Calculated properties

Crystal & Symmetry & System & Theory & Remark & Volume [Å³/atom] & observed \\
\hline
GeSi5C5Sn & R3 & - & PET-OMAD-S (machine-learned potential) & - & 12.6 & - \\
Pb2SSe & Fd-3m & - & PBEsol & - & 27.0 & - \\
Ag$_2$LiGe & Fm$\bar{3}$m, cubic & - & LDA & - & 15.0 & volume = 15.82 Å³/atom (diffraction) \\
Ti$_2$ZrN$_3$ & I4/mmm, tetragonal & - & PBEsol & - & 10.3 & - \\
SnPbMg$_2$Li$_4$ & R$\bar{3}$m, rhombohedral & -3% uniaxial strain along [0001] & MACE-MPA-0 (machine-learned potential) & - & 18.6 & - \\
ordered Si$_{0.5}$Ge$_{2.5}$N$_4$ & Pm, monoclinic & - & PBE & - & 12.3 & - \\
YAu3 & Pm-3m & - & LDA & - & 19.1 & - \\
Al$_2$CuCo & P4/mmm, tetragonal & - & SevenNet-0 (machine-learned potential) & - & 12.6 & - \\
Co$_6$Nb$_7$ mu phase & - & - & PBEsol & - & 13.8 & - \\
WMoS4 & P-3m1 & - & vdW-DF-cx & - & 17.7 & - \\
AlGaLi$_2$O$_4$ & C222$_1$, orthorhombic & +2% biaxial strain in the (001) plane & SevenNet-0+D3(BJ) (machine-learned potential) & - & 11.1 & - \\
TiZrPbSrO$_6$ & F$\bar{4}$3m, cubic & +3.6% biaxial strain in the (001) plane & PET-OMat-S+D3(BJ) (machine-learned potential) & - & 13.9 & - \\
NbTiCSi & R3m, rhombohedral & at 6 GPa & revTPSS & - & 13.0 & - \\
VTi$_3$O$_8$ & C2/m, monoclinic & - & PBEsol & - & 10.2 & - \\
PdMn & P$\bar{6}$m2, hexagonal & - & RPBE & not the ground state & 15.9 & PdMn (P4/mmm): volume = 14.84 Å³/atom (diffraction) \\
MnVP & P4/nmm, tetragonal & - & PET-OMat-S (machine-learned potential) & - & 12.2 & - \\
zinc oxide (ZnO) & - & -0.5% uniaxial strain along [0001] & PET-OMat-S (machine-learned potential) & - & 12.4 & unstrained ZnO (P63mc): volume = 11.80 Å³/atom (diffraction) \\
Co$_5$Ru & Amm2, orthorhombic & -3% biaxial strain in the (100) plane & SevenNet-l3i5 (machine-learned potential) & - & 11.0 & - \\
In3GaP2As2 & Cm & +1% biaxial strain in the (001) plane & PET-MAD-S 1.6 (machine-learned potential) & - & 25.9 & - \\
In$_4$P$_3$Cl$_3$ & Cm, monoclinic & - & PBEsol & - & 25.6 & - \\
alpha-titanium & P6$_3$/mmc, hexagonal & -0.8% biaxial strain in the (0001) plane & SevenNet-0 (machine-learned potential) & - & 17.4 & unstrained Ti (P63/mmc): volume = 17.64 Å³/atom (diffraction) \\
Pb$_5$C$_3$Ge$_2$ & P3m1, trigonal & - & PET-MAD-S 1.6 (machine-learned potential) & - & 23.9 & - \\
selenium monosulfide (SeS) & P2, monoclinic & at 4.5 GPa & PBE+D3(BJ) & - & 20.1 & - \\
Sn$_2$HfBa$_3$O$_9$ & P4/mmm, tetragonal & - & PBE & - & 14.7 & - \\